First-principles data

Calculations on Na2Ni3 in C2/m with GGA-PBEsol yield an electronic DOS in a window of about ±0.4 eV centered on the Fermi energy of 1.112 states/eV per atom, a spin polarization ratio near the Fermi energy of -43.08 %, a Γ-point frequency of the computational cell's topmost phonon branch of 319.4 cm^-1 and a max. atomic spin moment m_s of 0.426 μ_B. Calculations on HfZrPtTe4S2 in Cm, #8 with BLYP yield an electronic DOS in a window of about ±0.4 eV centered on the Fermi energy of 0.344 states/eV per atom. Calculations on Zr4TiGa in P4/mmm, #123 with r²SCAN yield an electronic DOS in a window of about ±0.4 eV centered on the Fermi energy of 1.142 states/eV per atom. With HSE03, we obtain for La2AlGa in C2 an electronic DOS in a window of about ±0.4 eV centered on the Fermi energy of 0.889 states/eV per atom. Calculations on LaTi2Ir2 in Fmmm, #69 with r²SCAN yield an electronic DOS in a window of about ±0.4 eV centered on the Fermi energy of 0.871 states/eV per atom. Calculations on Cd3Pt6CoNi2 in C2/m, #12 with LDA yield an electronic DOS in a window of about ±0.4 eV centered on the Fermi energy of 0.933 states/eV per atom, a spin polarization ratio near the Fermi energy of -37.03 % and a max. atomic spin moment m_s of 1.858 μ_B. With r²SCAN, we obtain for HfTaNbAl9 in Fmm2, #42 an electronic DOS in a window of about ±0.4 eV centered on the Fermi energy of 0.230 states/eV per atom. With HSE, we obtain for Cd3In2GaBi3S3 in Cm (on the lattice of Cd3In2GaSb3S3) an electronic DOS in a window of about ±0.4 eV centered on the Fermi energy of 0.044 states/eV per atom. With HSE, we obtain for ZrTi4NbN6 in P3m1, #156 an electronic DOS in a window of about ±0.4 eV centered on the Fermi energy of 0.329 states/eV per atom. Calculations on LaIn2 in Imma, #74 with HSE03 (remark: doubtful: the average over energy may be far from the value at the Fermi level itself, and can even change the other way) yield an electronic DOS in a window of about ±0.4 eV centered on the Fermi energy of 0.583 states/eV per atom. With r²SCAN, we obtain for Mo6RuAlC4 in P-6m2, #187 an electronic DOS in a window of about ±0.4 eV centered on the Fermi energy of 0.637 states/eV per atom. Calculations on Hf2TaN3 in C2/m, #12 with GGA-PBEsol yield an electronic DOS in a window of about ±0.4 eV centered on the Fermi energy of 0.329 states/eV per atom. Calculations on L10 CoPd with LDA yield an electronic DOS in a window of about ±0.4 eV centered on the Fermi energy of 1.317 states/eV per atom, a spin polarization ratio near the Fermi energy of -73.25 % and a max. atomic spin moment m_s of 1.864 μ_B. In the lab, Co0.5Pd0.5 (alloy, Fm-3m) shows an ordered moment of 1.97 μB (for Co, magnetic diffuse neutron scattering). With LDA+U, we obtain for Gd3ZrO in P-4m2, #115 (uniaxially strained by -1.5% along [001]) an electronic DOS in a window of about ±0.4 eV centered on the Fermi energy of 0.927 states/eV per atom and a max. atomic spin moment m_s of 6.983 μ_B. Calculations on Sc4TiNbIn6 in I4/mmm with HISS yield an electronic DOS in a window of about ±0.4 eV centered on the Fermi energy of 0.333 states/eV per atom, a spin polarization ratio near the Fermi energy of 28.44 % and a max. atomic spin moment m_s of 1.400 μ_B. Calculations on PtAg2Au in P4/mmm with GGA-PBEsol yield an electronic DOS in a window of about ±0.4 eV centered on the Fermi energy of 0.354 states/eV per atom and a Γ-point frequency of the computational cell's topmost phonon branch of 192.9 cm^-1. Calculations on GaAl6Sb3As4 in C2/m with GGA-PBEsol yield an electronic DOS in a window of about ±0.4 eV centered on the Fermi energy of 0.360 states/eV per atom. Calculations on Ti4MgCd in Cmmm, #65 with WC (remark: doubtful: the average over energy may be far from the value at the Fermi level itself, and can even change the other way) yield an electronic DOS in a window of about ±0.4 eV centered on the Fermi energy of 0.757 states/eV per atom. Calculations on AgPd3Al3 in Imm2, #44 with GGA-PBEsol yield an electronic DOS in a window of about ±0.4 eV centered on the Fermi energy of 0.363 states/eV per atom, a G_H of 35.89 GPa, a Young's modulus (Voigt–Reuss–Hill average) of 99.10 GPa, a Γ-point frequency of the computational cell's topmost phonon branch of 327.6 cm^-1, a mixing enthalpy with respect to Immm Ag4Al3 and Immm Pd4Al3 of -43.77 meV per atom and an isotropic Poisson ratio (VRH) of 0.381. With HSE, we obtain for Cu4Co4Pt2MnNi in I4/mmm, #139 an electronic DOS in a window of about ±0.4 eV centered on the Fermi energy of 0.343 states/eV per atom, a spin polarization ratio near the Fermi energy of -30.99 % and a max. atomic spin moment m_s of 4.299 μ_B. Calculations on ZrTiNi6 in Cmmm, #65 with LDA yield an electronic DOS in a window of about ±0.4 eV centered on the Fermi energy of 0.952 states/eV per atom. With HSE, we obtain for Ni2Pt2Al in C2/m an electronic DOS in a window of about ±0.4 eV centered on the Fermi energy of 0.583 states/eV per atom, a Γ-point frequency of the computational cell's topmost phonon branch of 326.9 cm^-1 and a mixing enthalpy with respect to I4/m Ni4Al and I4/m Pt4Al of -87.61 meV per atom. With LAK, we obtain for Ag2In2Se3S in Pm, #6 an electronic DOS in a window of about ±0.4 eV centered on the Fermi energy of 0.048 states/eV per atom. With OFR2, we obtain for NiSn2 in Fm-3m, #225 (remark: doubtful: the k-mesh, or the interpolation on it, may be too coarse) an electronic DOS in a window of about ±0.4 eV centered on the Fermi energy of 0.438 states/eV per atom. Calculations on CaZn in Pm-3m, #221 with LDA+U yield an electronic DOS in a window of about ±0.4 eV centered on the Fermi energy of 0.646 states/eV per atom. Calculations on NbV3Au2 in P-1, #2 with r2SCAN+D3(BJ)-ATM+SOC yield an electronic DOS in a window of about ±0.4 eV centered on the Fermi energy of 0.925 states/eV per atom. Calculations on TiN in P63/mmc with r2SCAN+SOC yield an electronic DOS in a window of about ±0.4 eV centered on the Fermi energy of 0.439 states/eV per atom. Calculations on Cu3Rh in Immm, #71 with SG4 yield an electronic DOS in a window of about ±0.4 eV centered on the Fermi energy of 0.872 states/eV per atom. Calculations on CrAu4 in C2/m, #12 with r²SCAN yield an electronic DOS in a window of about ±0.4 eV centered on the Fermi energy of 0.366 states/eV per atom and a max. atomic spin moment m_s of 3.910 μ_B. In the lab, CrAu4 (Au4X structure, I4/m) shows an ordered moment of 3.2 μB (for Cr, literature magnetic measurement). Calculations on BaSr2MgAg2 in I4mm with HSE yield an electronic DOS in a window of about ±0.4 eV centered on the Fermi energy of 0.730 states/eV per atom and a mixing enthalpy with respect to P4/mmm Ba3MgAg2 and P4/mmm Sr3MgAg2 of 3.694 meV per atom. With r²SCAN, we obtain for Co3PtAl4 in R3 an electronic DOS in a window of about ±0.4 eV centered on the Fermi energy of 0.595 states/eV per atom, a spin polarization ratio near the Fermi energy of -34.28 %, a Γ-point frequency of the computational cell's topmost phonon branch of 403.7 cm^-1, a max. atomic spin moment m_s of 0.977 μ_B and a mixing enthalpy with respect to P213 PtAl and P213 CoAl of -19.92 meV per atom. Calculations on NbTe in P-6m2 with GGA-PBEsol yield an electronic DOS in a window of about ±0.4 eV centered on the Fermi energy of 0.681 states/eV per atom.